{"formula": "Al1 Sb3 Sc2", "sg": "P-6m2", "xc": "PBEsol", "V/N [Å^3/atom]": 24.4}
{"formula": "Al2 O3", "sg": "R3m", "case": "uniaxial strain ∥ [0001]: -1.2%", "xc": "PBEsol", "electron band mass [m0]": 0.37}
{"formula": "InAlP2", "sg": "P3m1", "xc": "PBEsol", "electron band mass [m0]": 0.35}
{"formula": "Ti3Si3S2O2", "sg": "C2", "xc": "PBE", "remark": "doubtful", "mean density of states in a window of roughly ±0.2 eV centred on EF [states/eV per atom]": 0.374}
{"formula": "Si-XII", "case": "uniaxial strain ∥ [0001]: -0.5%", "xc": "PET-OMAD-S (machine-learned potential)", "lowest zone-centre optic mode frequency (negative when imaginary) [1/cm]": 95.39}
{"formula": "Cl6 Li2 Sn1", "sg": "Fm-3m", "xc": "HSE06@PBE", "theoretical minimum vertical band gap [eV]": 3.543}
{"formula": "Co1 Pt1", "sg": "Pm-3m", "experimental value": "Co1 Pt1 (P4/mmm): volume = 13.34 Å³/atom (diffraction)", "xc": "PBE", "V/N [Å^3/atom]": 13.7}
{"formula": "AlB2-type ScB2", "xc": "LDA", "remark": "without LO-TO splitting", "ω_max(Γ) [1/cm]": 801}
{"formula": "Se", "sg": "C2/m", "xc": "LDA", "remark": "doubtful: the k-mesh, or the interpolation on it, may be too coarse", "mean density of states in a window of roughly ±0.2 eV centred on EF [states/eV per atom]": 0.214, "Fermi velocity averaged over the Fermi surface [10⁵ m/s]": 6.032}
{"formula": "ZnPbPAs", "sg": "P3m1", "xc": "PBEsol", "GH [GPa]": 24.33, "VRH-averaged elastic modulus E [GPa]": 63.75, "elastic stiffness constant C11 [GPa]": 101.8, "elastic stiffness constant C12 [GPa]": 42.13, "elastic stiffness constant C13 [GPa]": 25.72, "elastic stiffness constant C33 [GPa]": 113.5}
{"formula": "ordered Sc0.5In0.5N", "sg": "P3m1", "case": "+1.5% (0001) biaxial strain", "xc": "PBE", "V/N [Å^3/atom]": 15.6}
{"formula": "Al1 F6 K1 Na2", "sg": "Fm-3m", "xc": "MS2", "theoretical minimum vertical band gap [eV]": 5.686}